Benchmark for RbAg7S4 (P4/n)

Volume
- calculated, r²SCAN: 21.46 Å³/atom
- lab: 21.46 Å³/atom (diffraction)